According to DFT-r2SCAN, ordered V2In0.5Al0.5C [#187] (under 9 GPa pressure) has a change in volume of -4.511 %.
According to DFT (LDA), ordered Si0.5Ge0.25Sn0.25 [#25] has a volume of 23.7 Å³ per atom.
At the r²SCAN+rVV10 level, CoF6Sr [#166] shows a volume of 12.4 Å³ per atom.
According to DFT-PBEsol, O4SbV [#36] has a formation energy of -1.89 eV per atom.
According to r²SCAN+D3(BJ), C6H12S2 [P-1] has a theoretical band gap of 2.46 eV.
According to SevenNet-l3i5 (machine-learned potential), InGa2 [I4/mmm] (remark: doubtful: it relaxed to a cell whose proportions differ from the given one's by over 8%) has an elastic constant C11 of 37.41 GPa, an elastic constant C12 of 43.19 GPa, an elastic constant C13 of 38.73 GPa, an elastic constant C33 of 49.42 GPa and an elastic constant C44 of 2.46 GPa.
According to SevenNet-l3i5 (machine-learned potential), NbSbTaZr [#139] has a formation energy of -0.09 eV per atom.
At the SevenNet-l3i5 (machine-learned potential) level, dicobalt phosphide (Co2P) [#139] shows a bulk modulus of 195 GPa.
At the DFT-PBEsol level, Ag3NiPt4 [#156] shows a theoretical band gap of 0.00 eV.
At the DFT-HSE06 level, BaCu3O4 [#65] (remark: doubtful) shows a theoretical band gap of 2.46 eV.
At the DFT-PBEsol level, BiGeRb [#186] shows a shear modulus (Hill average) of 13.41 GPa, a Young's modulus (Hill average) of 34.05 GPa, an elastic constant C11 of 45.95 GPa, an elastic constant C12 of 20.96 GPa, an elastic constant C13 of 12.90 GPa and an elastic constant C33 of 38.57 GPa.
At the DFT-PBEsol level, F6In2Li [#150] shows a formation energy of -2.43 eV per atom.
At the PET-OMat-S (machine-learned potential) level, FeIrNbNi [#47] ((001)-plane biaxial strain: -4.5%, cell clamped out of plane) shows an energy relative to the unstrained cell of 78.03 meV/atom and a mean in-plane stress, positive in tension of -25.14 GPa.
According to MACE-MPA-0 (machine-learned potential), In2STe2 [C2/m] (remark: doubtful: it includes the strain energy of another functional's geometry) has a formation energy of -0.39 eV per atom.
Measurements on TiNi3 (P63/mmc) find a formation enthalpy of -138.8 kJ/mol (298 K). According to OFR2, TiNi3 [I4/mmm] (remark: doubtful: it includes the strain energy of another functional's geometry) has a formation energy of -0.43 eV per atom.
According to PET-MAD-S 1.6 (machine-learned potential), Pd6Cu [R-3] has an elastic constant C44 of 36.48 GPa, a Poisson's ratio (Hill average) of 0.382, a longitudinal speed of sound in a polycrystal of 4.455 km/s, a transverse speed of sound in a polycrystal of 1.947 km/s and an elastic Debye temperature of 268.3 K.
At the DFT-r2SCAN level, ε-NbN [P63/mmc] (at 3 GPa) shows a change in volume of -0.929 %.
At the DFT-PBEsol level, AsBGaP [#160] shows a formation energy of -0.11 eV per atom.
At the DFT-r2SCAN level, Co3GePdSi3 [#146] shows a volume of 11.8 Å³ per atom.
At the DFT-PBEsol level, MgO3Zn2 [#156] ([11-20] axis strained by +2.4%, remaining dimensions unchanged) shows a lowest optical phonon at the zone centre (negative if imaginary) of 55.90 cm⁻¹.
At the optB88-vdW level, wurtzite lithium bromide (under 1.5 GPa pressure) shows a mean electron effective mass of 0.39 electron masses.
At the rev-vdW-DF2 level, ordered InTe0.5Se0.5 [#156] shows a shear modulus (Hill average) of 13.44 GPa, a Young's modulus (Hill average) of 34.00 GPa, an elastic constant C11 of 53.91 GPa, an elastic constant C12 of 18.05 GPa, an elastic constant C13 of 13.27 GPa and an elastic constant C33 of 30.06 GPa.
At the MS1 level, Mg4LaAl3 [P4/mmm] shows a volume of 24.2 Å³ per atom.
According to DFT-PBEsol, Co4Si [#87] (moments aligned ferromagnetically) has a density of states within about 0.4 eV of the Fermi level of 1.316 states/eV per atom, a spin polarisation near the Fermi level of -31.47 % and a largest spin moment on one atom of 1.040 μB.
In the lab, CuAlS2 (I-42d) shows a volume of 18.38 Å³/atom (diffraction). According to PET-OMAD-S (machine-learned potential), copper aluminum sulfide (CuAlS2) [#194] has a volume of 18.2 Å³ per atom.
According to DFT-PBEsol, Pt5Sn2 [P4/mmm] has a volume of 17.3 Å³ per atom.
At the DFT-HSE06 level, B6NP5 [Pmm2] (+3% biaxial strain in the (001) plane) shows a theoretical band gap of 1.59 eV.
At the DFT-r2SCAN level, In5GaP5As [P3m1] shows a mean electron effective mass of 0.08 electron masses.
According to vdW-DF2, LiPdPtZn [#139] has a density of states within about 0.2 eV of the Fermi level of 0.222 states/eV per atom.
At the DFT-HSE06 level, Fe3Ir2Ni6Pd [#25] (+1.2% (001) biaxial strain) shows a net magnetic moment of 1.38 μB per atom.
At the DFT-PBEsol level, As2Cr3O2Sr2 [#139] (moments aligned ferromagnetically) shows a volume of 16.1 Å³ per atom.
At the MACE-MPA-0 (machine-learned potential) level, Ta3Ti2W3 [#71] shows a shear modulus (Hill average) of 63.01 GPa, a Young's modulus (Hill average) of 171.0 GPa, a Poisson's ratio (Hill average) of 0.357, a longitudinal speed of sound in a polycrystal of 4.413 km/s, a transverse speed of sound in a polycrystal of 2.080 km/s and an elastic Debye temperature of 271.2 K.